Computed values

CsYCdCl6 (#149) by HSE -> volume 36 Å³ per atom
Fe5Sn7 (I4mm) by MACE-MPA-0 (machine-learned potential) -> volume 19 Å³ per atom
CrV2NbN4 (#12) by GGA-PBEsol -> volume 9 Å³ per atom
TiCo7 (#225), (001)-plane biaxial strain: -0.75% by SevenNet-0 (machine-learned potential) -> volume 11 Å³ per atom
Ag2Cu4Pt (#44) by EAM (force field) -> volume 14 Å³ per atom
orthorhombic perovskite CaVO3, at a pressure of 2 GPa by GGA-PBEsol (remark: doubtful) -> volume 10 Å³ per atom
Cs2NaLi2Br5 (C2/m) by r²SCAN -> volume 32 Å³ per atom
Sc5HfN5 (#12), at a pressure of 3 GPa by HSE -> volume 12 Å³ per atom
potarite (PdHg) (#123) by LDA -> volume 16 Å³ per atom [experiment: volume = 16.91 Å³/atom (diffraction)]
MoTaS4 (#187), under uniaxial strain of -0.5% in the [0001] direction by r2SCAN+rVV10 -> volume 19 Å³ per atom
CoNiV4Se8 (#2), at a pressure of 10 GPa by r²SCAN -> volume 16 Å³ per atom
NiCr2TiO6 (R3) by HSE -> volume 10 Å³ per atom